Calculated properties

At the HSE06+D3(BJ) level, VNIBr₃ [P-1] (lattice parameters set to VNICl₃ values) (remark: without LO-TO splitting) shows a highest zone-center phonon frequency of 1117 cm-1.
At the r2SCAN level, Pb₂Zn₃S₂Te₃ [R3m] (remark: without LO-TO splitting) shows a highest zone-center phonon frequency of 291 cm-1.
According to r2SCAN, LaCu2Ga3 [P6/mmm] (+0.8% biaxial strain in the (10-10) plane) (remark: without LO-TO splitting) has a highest zone-center phonon frequency of 241 cm-1.
At the rVV10 level, InSbS₃ [Cmc2₁] (uniaxially strained by -1.2% along [010]) (remark: without LO-TO splitting) shows a highest zone-center phonon frequency of 293 cm-1.
At the r2SCAN+D3(BJ) level, 3R-GaSe ([11-20], [1-100] shear strain component = +3%) (remark: without LO-TO splitting) shows a highest zone-center phonon frequency of 310 cm-1. Experimentally, unstrained GaSe (γ, R3m) has a highest zone-centre phonon of 307.4 cm⁻¹ (single crystal, 298 K, A1 mode, Raman scattering).
At the r2SCAN level, AgSeO₃ [P2₁/m] (lattice parameters set to AgTeO₃ values) (remark: without LO-TO splitting) shows a highest zone-center phonon frequency of 822 cm-1.
According to PBEsol, h-MgO [P6₃/mmc] (remark: without LO-TO splitting) has a highest zone-center phonon frequency of 538 cm-1. When MgO (rocksalt, Fm-3m) is measured, the highest zone-centre phonon is 396 cm⁻¹ (single crystal, 300 K, infrared spectroscopic ellipsometry).
According to HSE06, Rb₂BaSn₂Te₄ [C2/m] (lattice parameters set to Cs₂BaSn₂Te₄ values) (remark: without LO-TO splitting) has a highest zone-center phonon frequency of 160 cm-1.
According to HSE06, BaCuAlSi2 [I-4m2] (remark: without LO-TO splitting) has a highest zone-center phonon frequency of 369 cm-1.
At the MEAM (force field) level, PtNi₅ [P-6m2] (biaxially strained by +1.5% in the (0001) plane, cell otherwise fixed) (remark: without LO-TO splitting) shows a highest zone-center phonon frequency of 280 cm-1.
At the HSE06 level, LiSr₂AgO₄ [P4/mmm] (uniaxially strained by +1.5% along [001]) (remark: without LO-TO splitting) shows a highest zone-center phonon frequency of 605 cm-1.
According to PBEsol, Cd₃HgTl₄Cl₄ [I-42m] ((001)-plane biaxial strain: +1.2%) (remark: without LO-TO splitting) has a highest zone-center phonon frequency of 112 cm-1.
At the PBEsol level, Zr₂TiAu [P4/mmm] ((100)-plane biaxial strain: -0.8%) (remark: without LO-TO splitting) shows a highest zone-center phonon frequency of 250 cm-1.
According to r2SCAN, Zr₃MnO [Pm-3m] (remark: without LO-TO splitting) has a highest zone-center phonon frequency of 513 cm-1.
At the PET-MAD-S 1.6+D3(BJ) (machine-learned potential) level, SrMoSe4 [I41/a] (remark: without LO-TO splitting) shows a highest zone-center phonon frequency of 356 cm-1.
According to PBEsol, AuCuIn₄ [P4/mmm] (remark: without LO-TO splitting) has a highest zone-center phonon frequency of 165 cm-1.
At the PET-OMat-S (machine-learned potential) level, In₃NAs₂ [P3m1] (remark: without LO-TO splitting) shows a highest zone-center phonon frequency of 487 cm-1.
At the PBEsol level, B2AsN [P-4m2] (+0.5% biaxial strain in the (001) plane) (remark: without LO-TO splitting) shows a highest zone-center phonon frequency of 833 cm-1.
At the PET-OMat-S (machine-learned potential) level, LuTi₂InC [P4/mmm] (remark: without LO-TO splitting) shows a highest zone-center phonon frequency of 578 cm-1.
According to vdW-DF-C09, AlTe [Fm-3m] (-1.5% uniaxial strain along [001]) (remark: without LO-TO splitting) has a highest zone-center phonon frequency of 185 cm-1.
According to MACE-MPA-0 (machine-learned potential), CuInSiS₄ [I-4] (remark: without LO-TO splitting) has a highest zone-center phonon frequency of 493 cm-1.
At the PBEsol level, V₂Ni [Fmmm] ((010)-plane biaxial strain: +1%) (remark: without LO-TO splitting) shows a highest zone-center phonon frequency of 282 cm-1.
According to HSE06, Rb₂AuAs [Cmcm] (lattice parameters set to Cs₂AuAs values) (remark: without LO-TO splitting) has a highest zone-center phonon frequency of 194 cm-1.
At the SevenNet-0 (machine-learned potential) level, TaIr7 [Fm-3m] (remark: without LO-TO splitting) shows a highest zone-center phonon frequency of 131 cm-1.
According to SevenNet-l3i5 (machine-learned potential), HfRh₂Cu [Fm-3m] (remark: without LO-TO splitting) has a highest zone-center phonon frequency of 183 cm-1.
According to PBEsol, Sc2TeSe [P-6m2] (remark: without LO-TO splitting) has a highest zone-center phonon frequency of 253 cm-1.
According to r2SCAN, SC16 GaAs [Pa-3] ((111)-plane biaxial strain: +0.75%) (remark: without LO-TO splitting) has a highest zone-center phonon frequency of 252 cm-1. In the lab, unstrained GaAs (F-43m) shows a highest zone-centre phonon of 268.2 cm⁻¹ (far-infrared ellipsometry).
According to r2SCAN, anatase (TiO₂) (remark: without LO-TO splitting) has a highest zone-center phonon frequency of 638 cm-1. When it is measured, the highest zone-centre phonon is 639 cm⁻¹ (anatase, powder, Raman).
At the r2SCAN level, SrSc₂S₄ [I422] (remark: without LO-TO splitting) shows a highest zone-center phonon frequency of 402 cm-1.
At the PBEsol level, BaSr₃Al₈ [P3m1] (remark: without LO-TO splitting) shows a highest zone-center phonon frequency of 259 cm-1.
At the optB88-vdW level, PbP [R3m] (remark: without LO-TO splitting) shows a highest zone-center phonon frequency of 243 cm-1.
At the PBEsol level, Cu₄SnP₁₀ [R3m] (remark: without LO-TO splitting) shows a highest zone-center phonon frequency of 494 cm-1.